compound, space group, case, method, remark, result, experimental value
triclinic AgAlCl4, "P-1, no. 2", -, PBE+D3(BJ), doubtful, hole mass (harmonic mean over directions) 3.040 m_e, -
body-centered tetragonal Sn, "I4/mmm, no. 139", -, vdW-DF-cx, -, density of states within about 0.4 eV of the Fermi level 0.546 states/eV per atom, -
cubic VB, "Fm-3m, no. 225", -, GGA-PBE, -, energy of formation -0.4 eV/atom, VB (Cmcm): formation enthalpy = -138.49 kJ/mol (298 K)
zircon-type LuPO4, -, "(110) facet, film thickness 9.6 Å", HSE06@PBE, -, ionization energy 8.8 eV, -
monoclinic TeSe5, "C2, no. 5", "(100) facet, film thickness 21.0 Å", PBE0@PBE, -, ionization energy 6.1 eV, -
trigonal PtCuAl3, "P-3m1, no. 164", "Zn_{Al} center (next to 6 Al, 1 Cu and 4 Pt), 1 out of 18", optB86b-vdW, doubtful: it includes the strain energy of another functional's geometry, substitution energy 0.4 eV, -
In2GaAs3, I-4m2, "(100) surface, 8.3 Å film", LDA, -, electron affinity 4.3 eV, -
trigonal NiSi2, "P-3m1, no. 164", "(11-20) facet, film thickness 5.7 Å", GGA-PBEsol, doubtful, density of states within about 0.2 eV of the Fermi level 0.296 states/eV per atom, -
orthorhombic CrSBr, "Pmmn, no. 59", -, PBE+rVV10L+U, -, net moment 1.0 μB/atom, "saturation moment per atom = 0.9167 μB (orthorhombic layered van der Waals, single crystal, in a saturating field, magnetization)"
K3TaNb2O9, P4mm, "neutral O vacancy (site 5 of 6), 30-atom cell", GGA-PBE, "doubtful: the moment doesn't fit the electron count, so bands are partly filled on this k-mesh", net spin moment of the cell 1.067 μB; largest spin moment on one atom 0.160 μB, -
trigonal CdNiS2, "P3m1, no. 156", -, GGA-PBE, -, shear modulus (Hill average) 15.99 GPa; Young's modulus (Hill average) 44.02 GPa; elastic constant C11 80.98 GPa; elastic constant C12 49.45 GPa; elastic constant C13 40.28 GPa; elastic constant C33 117.9 GPa, -
tetragonal ordered Si0.5Ge0.25Sn0.25, "P-4m2, no. 115", "neutral Si_{Sn} center, 32 atoms per supercell, pure elements as reference", BLYP, doubtful: it includes the strain energy of another functional's geometry, defect formation energy -0.9 eV, -
tetragonal CoNi2Si6, "I4/mmm, no. 139", "(100) facet, film thickness 7.6 Å", GGA-PBEsol, -, density of states within about 0.2 eV of the Fermi level 0.256 states/eV per atom, -
orthorhombic ordered Na0.5Li0.5TaO3, "Cmmm, no. 65", -, GGA-PBE, -, hole mass (harmonic mean over directions) 1.634 m_e, -
monoclinic In3As2Sb, "Pm, no. 6", "Si_{In} center (site 3 of 6), 1 out of 12", GGA-PBE, doubtful, substitution energy 1.1 eV, -
rock-salt SrTe, "Fm-3m, no. 225", "(110) facet, film thickness 11.9 Å", GGA-PBE, -, electron affinity 2.6 eV, SrTe (Fm-3m): electron affinity = 2.4 eV (temperature dependence of conductivity and thermionic emission)